Calculated properties

GdCr2Si2 (space group I4/mmm), (100) surface, 7.6 Å film by rev-vdW-DF2+U (remark: doubtful) -> vacuum work function 4.47 eV
Sm3AlC (space group Pm-3m) by PBEsol -> average DOS within approximately ±0.4 eV of the Fermi level 4.287 states/eV per atom, DOS spin polarization near EF 75.95 %, maximum local spin moment 5.295 Bohr magnetons
Ta3V3Si2Ge (space group P-6) by MS2 (remark: doubtful: it includes the strain energy of another functional's geometry) -> mixing enthalpy with respect to P-62m TaVGe and P-62m TaVSi -10.65 meV/atom
ordered Hg0.2Zn0.8S0.2Te0.8 (space group R3m), (11-20) slab, 4.3 Å thick layer by HISS+SOC -> computed band-gap energy 3.14 eV
chalcopyrite magnesium silicon arsenide (space group I-42d), Rh replacing Mg (Rh(Mg)), site fraction 1/16 by PBEsol -> M_tot per cell 1 Bohr magnetons, maximum local spin moment 0.346 Bohr magnetons
Ta3WC4 (space group C2/m) by HISS+SOC -> average DOS within approximately ±0.4 eV of the Fermi level 0.278 states/eV per atom
Ti4Al (space group Imma), (100) slab, 6.6 Å thick layer by rev-vdW-DF2 -> vacuum work function 4.16 eV
SnGe13 (space group P1) by r2SCAN -> average DOS within approximately ±0.4 eV of the Fermi level 0.026 states/eV per atom
Mg4In3Ga2 (space group C2/m), neutral In-on-Mg antisite (next to 1 Ga, 7 In and 4 Mg), 36-atom cell, from the pure elements by r²SCAN+SOC (remark: doubtful: it includes the strain energy of another functional's geometry) -> energy of formation 0.32 eV
Pt3Ag (space group P-6m2), Au replacing Ag (Au(Ag)), site fraction 1/9 by r2SCAN -> a-axis lattice constant 2.761 Å, c-axis lattice parameter 9.514 Å, average nearest-neighbor distance at the 12-coordinate dopant site 2.826 Å, per-atom volume change ΔV/V0 0.104 %
Ta2NbVN4 (space group P-6m2), (11-20) slab, 7.2 Å thick layer by LDA -> maximum local spin moment 1.131 Bohr magnetons
ordered SrSnZn0.5Cd0.5Sb2 (space group Cm) by r2SCAN -> mean Zn–neighbor distance (4 nearest neighbors) 2.802 Å, mean Cd–neighbor distance (4 nearest neighbors) 2.912 Å
SrNbIr (space group P4/nmm), (100) slab, 4.5 Å thick layer by r2SCAN -> ⟨dNN⟩ 2.607 Å, slab thickness between the outermost nuclei 3.148 Å, shortest interatomic distance 2.369 Å
TaZn3 (space group P6_3/mmc), (0001) slab, 15.5 Å thick layer by PBEsol -> computed band-gap energy 0.00 eV
Ti2RhNiSb2 (space group R3m) by r2SCAN (remark: doubtful: it includes the strain energy of another functional's geometry) -> ΔEf -0.72 eV per atom
orthorhombic molybdenum digermanide by r2SCAN -> volumetric mass density 8.497 g/cm3, ⟨dNN⟩ 2.592 Å, a-axis lattice constant 6.351 Å, lattice parameter b 3.461 Å, c-axis lattice parameter 8.578 Å, mean Mo–neighbor distance (9 nearest neighbors) 2.673 Å; vs experiment: a = 6.343, b = 3.451, c = 8.582 Å (diffraction, on the paper's own axes); MoGe2 (β, MoSi2 type, I4/mmm): density = 8.91 g/cm³ (calculated from X-ray cell)